| crystal | space group | case | observed | method | remark | volume [Å³ per atom] |
|---|---|---|---|---|---|---|
| monoclinic ordered V5In0.5Ga0.5 | C2/m | - | - | TM | doubtful: the cell isn't fully relaxed | 14 |
| FeCo4Ni | P3m1 | - | - | SevenNet-l3i5 (machine-learned potential) | - | 11 |
| YPb2 | Cmcm | -1.5% biaxial strain in the (100) plane | unstrained YPb2 (Cmcm): volume = 27.77 Å³/atom (diffraction) | HSE | - | 28 |
| TaTe4 | P4/mcc | +1.6% uniaxial strain along [001] | unstrained TaTe4 (P4cc): volume = 28.89 Å³/atom (diffraction) | r²SCAN | - | 31 |
| trigonal In2Ga4P3Bi3 | P3m1 | - | - | GGA-PBEsol | - | 27 |
| rhombohedral hafnium indium carbide (Hf2InC) | R3m | - | - | r2SCAN+rVV10 | - | 17 |
| LaYO3 | P-3m1 | at 2.5 GPa | - | PET-OMat-S (machine-learned potential) | - | 15 |
| kesterite CZTS | - | under uniaxial strain of +3% in the [001] direction | unstrained Cu2ZnSnS4 (I-4): volume = 20.02 Å³/atom (293 K, diffraction) | HSE | - | 20 |